| compound | symmetry | system | functional | remark | result | expt. |
|---|---|---|---|---|---|---|
| UAsTe | No. 129 | - | r²SCAN+SOC | - | density of states within about 0.2 eV of the Fermi level 1.011 states/eV per atom; largest spin moment on one atom 2.273 μB; largest orbital moment on one atom, in size 1.375 μB | UAsTe (I4/mmm): ordered moment 1.59 μB (for U, at liquid helium temperature, by neutron diffraction) |
| Gd2InO2 | I4/mmm | - | PBEsol+U+SOC | - | density of states within about 0.2 eV of the Fermi level 0.531 states/eV per atom; largest spin moment on one atom 6.846 μB; largest orbital moment on one atom, in size 0.005 μB | - |
| β-molybdenum digermanide | - | (100) biaxial strain, ε∥ = +2.4%, ε⊥ = 0 | MS2 | - | density of states within about 0.2 eV of the Fermi level 0.219 states/eV per atom; mean Fermi velocity 3.739 10⁵ m/s | - |
| Ir3Fe | P63/mmc | - | r2SCAN meta-GGA | not the ground state | density of states within about 0.2 eV of the Fermi level 0.944 states/eV per atom; spin polarisation near the Fermi level 55.60 %; largest spin moment on one atom 3.041 μB | - |
| Pt4Co4Ga | No. 139 | - | r2SCAN meta-GGA | - | density of states within about 0.2 eV of the Fermi level 0.600 states/eV per atom; spin polarisation near the Fermi level -54.77 %; shear modulus (Hill average) 76.58 GPa; Young's modulus (Hill average) 204.6 GPa; elastic constant C11 314.3 GPa; elastic constant C12 128.1 GPa | - |
| Zr6In2N | No. 123 | uniaxial ε_[110] = +1%, ε⊥ = 0 | r2SCAN meta-GGA | - | density of states within about 0.2 eV of the Fermi level 0.940 states/eV per atom; energy relative to the unstrained cell 1.040 meV/atom; uniaxial stress, positive in tension 1.759 GPa | - |
| Y4Au2InGa | R-3m | - | r2SCAN meta-GGA | - | density of states within about 0.2 eV of the Fermi level 0.528 states/eV per atom | - |
| YNiIn | No. 189 | - | OFR2 | - | density of states within about 0.2 eV of the Fermi level 0.792 states/eV per atom | - |